DFT results

At the r2SCAN level, GeBAsO6 (space group Cc) shows a magnetic moment of 0.00 μB per atom.

According to r2SCAN, NbVO5 (space group Cm) has a bulk modulus of 123 GPa.

According to r2SCAN, HfTi5Cr6Ge6 (space group P-62m) has a magnetic moment of 0.59 μB per atom.

According to r²SCAN+rVV10, MgNiGe3As4 (space group P3m1) (treated as non-magnetic) has a crystallographic density Dx of 5.33 g/cm³, a cohesive energy of the solid of 3.42 eV atom⁻¹ and a D(EF) of 0.359 per eV per atom.

According to r²SCAN+U, LiFeGeO4 (space group C2221) has a largest site-resolved magnetic moment of 3.83 μ_B, a net magnetization of 0.00 T and a lowest energy among non-FM spin configurations, referenced to FM of -5 meV per magnetic atom.

At the r²SCAN+rVV10 level, PtSnO (space group R-3m) shows a calculated min. direct gap of 1.18 eV.

At the G₀W₀@r²SCAN level, Ca2SnI3 (space group P3m1) (start: r²SCAN) shows a smallest direct energy gap from single-shot GW with r²SCAN orbitals and eigenvalues of 1.84 eV and a ΔEg (direct minus fundamental, G0W0 from r²SCAN) of 0.10 eV.

At the r2SCAN level, a C11b NbSi2(001) slab shows a work function φ of 4.20 eV. Experiment gives NbSi2 (P6222) a work function of 4.19 eV (298 K).

At the r²SCAN+rVV10 level, LaYHfSe5 (space group P21/m) shows an average volume per atom of 26.2 Å³ per atom.

At the r2SCAN level, a LiAgF4(010) slab (space group C2/c) shows an ionisation energy of 9.09 eV.

According to G₀W₀@r²SCAN, La2FeRhO6 (space group P21/c) (start: r²SCAN) has a G₀W₀(r²SCAN) bandgap of 1.98 eV, a minimum spin-conserving direct band gap (r2SCAN+G0W0) of 2.07 eV, a spin splitting of the conduction band edge (r2SCAN+G0W0) of 0.00 eV and a quasiparticle spin splitting of the VB edge in r²SCAN-based G_0W_0 of 0.00 eV.

At the r2SCAN level, Sr2FeCo3Si4 (space group Cm) shows a magnetic moment of 0.00 μB per atom.

At the HSE06 level, LiInSe2 (space group R-3m) shows a calculated min. direct gap of 1.89 eV, a crystallographic density Dx of 5.39 g/cm³ and a ΔE vs. competing phases of 91 meV/atom. As measured, LiInSe2 (Pna21) has a band gap of 2.86 eV. As measured, LiInSe2 (orthorhombic, Pna21) has a density of 4.47 g/cm³.

At the r2SCAN level, UNb3 (space group Fm-3m) shows a crystallographic density Dx of 11.38 g/cm³, a ΔE vs. competing phases of 117 meV/atom, a cohesive energy of the solid of 6.08 eV atom⁻¹ and a D(EF) of 0.85 per eV per atom.

At the r²SCAN+U level, LiMn2O4 (space group P213) (element: Li) shows an avg. E_bind per Li atom of 4.85 eV, an average voltage for full Li extraction of 4.85 V, a Li-induced volumetric strain with respect to the empty framework of 5.2 % and an energy above competing phases after complete Li removal of 231 meV/atom.

At the r²SCAN+rVV10 level, NiCoS2 (space group P3m1) shows a crystallographic density Dx of 4.65 g/cm³, a cohesive energy of the solid of 4.39 eV atom⁻¹ and a D(EF) of 0.71 per eV per atom.

According to r²SCAN+DMFT at 600 K with a fixed double counting, paramagnetic, Nb2VTe4 (space group P21/m) (double counting: fixed, bands: r2scan, kelvin: 600) has a DMFT bandgap Eg in the PM phase of 0.0 eV, a maximum persistent local magnetic moment along one axis in the paramagnetic state (DMFT) of 2.17 μ_B and a largest single-axis instantaneous local moment from dynamical mean-field theory of 2.65 μ_B.

At the r²SCAN+rVV10 level, CuNi4Se5 (space group C2/m) shows a crystallographic density Dx of 7.11 g/cm³, a ΔE vs. competing phases of 37 meV/atom, a cohesive energy of the solid of 4.03 eV atom⁻¹ and a D(EF) of 0.20 per eV per atom.

At the r²SCAN+rVV10 level, Sn3O5 (space group C2/c) shows a crystallographic density Dx of 6.40 g/cm³, a ΔE vs. competing phases of 17 meV/atom and a cohesive energy of the solid of 4.89 eV atom⁻¹.

At the r2SCAN level, a Ba2BiNbO6(111) slab (space group Fm-3m) shows a surface energy of 0.63 J/m².

According to r2SCAN, an ilmenite-type NaBiO3(0001) slab has a surface energy of 0.33 J/m².

According to r²SCAN+rVV10, sinoite (Si2ON2) has a shear modulus of 101 GPa and an E of 239 GPa. As measured, it has a shear modulus of 90.6 GPa (polycrystal, 100% dense, ultrasonic pulse-echo overlap and resonance) and a Young's modulus of 216.5 GPa (polycrystal, 100% dense, ultrasonic pulse-echo overlap and resonance).

At the r2SCAN level, PdHfO4 (space group P21/c) shows an average volume per atom of 11.6 Å³ per atom.

At the r2SCAN level, CoAlB (space group C2/m) shows a crystallographic density Dx of 5.47 g/cm³, a ΔE vs. competing phases of 42 meV/atom, a cohesive energy of the solid of 5.15 eV atom⁻¹ and a D(EF) of 0.19 per eV per atom.

According to HSE06, TiMoO4F2 (space group P21/m) has a calculated bandgap energy of 3.88 eV.

At the r2SCAN level, Cd4BeO5 (space group Cmc21) shows a magnetic moment of 0.00 μB per atom.

According to r²SCAN+rVV10, Na2SnTe2S (space group Cmc21) has an average volume per atom of 33.7 Å³ per atom.

According to r²SCAN+D4, PoTe2 (space group P-3m1) has an average volume per atom of 35.8 Å³ per atom.

At the r2SCAN level, Hf2NbO6 (space group P21/c) shows an average volume per atom of 12.2 Å³ per atom.

At the r2SCAN level, troilite (FeS) (remark: the magnetic order is undecided) shows a largest site-resolved magnetic moment of 3.19 μ_B, a net magnetization of 0.00 T and a lowest energy among non-FM spin configurations, referenced to FM of -273 meV per magnetic atom. In experiments on FeS (P-62c), the ordered moment is 3.21 μB (for Fe).

According to r2SCAN, Mn3TiN3 (space group P4/mmm) (remark: the magnetic order is undecided) has a largest site-resolved magnetic moment of 3.44 μ_B, a net magnetization of 0.00 T, a magnitude of the spin polarisation of the Fermi-level density of states of 0.00 % and a lowest energy among non-FM spin configurations, referenced to FM of -176 meV per magnetic atom.

According to r2SCAN, InMoN2 (space group P-3m1) has a crystallographic density Dx of 7.59 g/cm³, a ΔE vs. competing phases of 53 meV/atom, a cohesive energy of the solid of 4.72 eV atom⁻¹ and a D(EF) of 0.18 per eV per atom.